DFT results

r²SCAN run on BiScBa2O6 (R-3, #148), +1% (0001) biaxial strain finished: average volume per atom = 15.0 Å³/atom
PET-OMAD-S (machine-learned potential) run on rock-salt RbH (Fm-3m, #225) finished: average volume per atom = 26.1 Å³/atom; vs experiment: volume 27.35 Å³/atom (298 K, diffraction)